Calculated properties

SnInZnMg (P3m1, trigonal) | DFT (PBEsol) | bulk modulus K 45 GPa
Zn3S2Se (Cmc21, orthorhombic) | r2SCAN meta-GGA | calculated density 4.560 g/cm3 | mean NN distance 2.355 angstrom | unit-cell parameter a 11.61 angstrom | unit-cell edge length b 6.700 angstrom | c 6.351 angstrom | ⟨d_NN⟩ (Zn site, 4-fold coordination) 2.375 angstrom
Zr4Ti4SiGe3 (I4mm) | DFT-LDA | V/N 17.2 Å^3/atom
ZrTeS4 (P2/m, monoclinic) | r2SCAN+D3(BJ) | wavenumber of the lowest-lying optical phonon at the Brillouin zone centre (negative if imaginary) 32.75 1/cm
Cr2WTa (Fm-3m, cubic) | DFT-LDA | elastic modulus C44 86.89 GPa | isotropic Poisson ratio (VRH) 0.324 | longitudinal wave velocity of the polycrystalline aggregate 5.513 km s⁻¹ | transverse elastic wave velocity in the polycrystal 2.811 km s⁻¹ | Debye temperature (elastic) 393.4 K
NiAs-type SnPt (P63/mmc, hexagonal), -0.75% (0001) biaxial strain | PET-OMat-S (machine-learned potential) | V/N 20.6 Å^3/atom; vs experiment: unstrained SnPt (P63/mmc): volume 19.78 Å³/atom (diffraction)
Ag2Hf2NbPO10 (C2) | r2SCAN meta-GGA | calculated density 6.265 g/cm3 | mean NN distance 1.840 angstrom | unit-cell parameter a 7.344 angstrom | unit-cell edge length b 8.905 angstrom | c 7.703 angstrom | conventional unit-cell parameter β 115.7 deg
TaNb3AsBi3 (Pmm2, orthorhombic) | DFT (PBEsol) | theoretical E_gap 0.00 eV
GaZnY2 (P4/mmm, tetragonal) | DFT (PBEsol) | direction-averaged ρλ 19.11 10⁻¹⁶ Ω m² | ρ_0λ within the basal plane 16.94 10⁻¹⁶ Ω m² | c-axis resistivity–mean free path product 25.69 10⁻¹⁶ Ω m² | isotropic Poisson ratio (VRH) 0.259 | longitudinal wave velocity of the polycrystalline aggregate 4.576 km s⁻¹ | transverse elastic wave velocity in the polycrystal 2.611 km s⁻¹
α′-InAg3, uniaxial strain ∥ [111]: +1% | DFT (PBEsol) (remark: doubtful: the k-mesh, or the interpolation on it, may be too coarse; without LO-TO splitting) | highest-frequency Γ mode without LO–TO splitting 158 1/cm
V2MgO6 (C2/m, monoclinic) | GLLB-SC (remark: doubtful: the cells may differ in a second way, such as a distortion that only some of them made, so their differences needn't come from the stated change) | theoretical direct band gap 4.370 eV
ordered Sc0.4In0.4Ga0.2N (R-3m, rhombohedral) | r2SCAN meta-GGA | wavenumber of the lowest-lying optical phonon at the Brillouin zone centre (negative if imaginary) 77.32 1/cm
KNaGa2Si2 (P4mm), on the lattice of KNaAl2Si2 | r2SCAN meta-GGA (remark: doubtful) | N(E) within ~0.2 eV of E_F 0.122 states/eV per atom
ZnBeSe2 (I-42d) | DFT (PBEsol) | orientationally averaged electronic relative permittivity ε_r,∞ 6.708 | n_∞ (orientational average) 2.590 | optical birefringence (extraordinary minus ordinary) -0.036
Nb3C2 (P4/mbm, tetragonal) | r2SCAN meta-GGA | elastic modulus C33 445.8 GPa | elastic modulus C44 129.8 GPa | isotropic Poisson ratio (VRH) 0.273 | longitudinal wave velocity of the polycrystalline aggregate 7.434 km s⁻¹ | transverse elastic wave velocity in the polycrystal 4.156 km s⁻¹ | Debye temperature (elastic) 599.6 K
HfWPt4 (Pmmm) | HSE06 hybrid DFT | V/N 15.8 Å^3/atom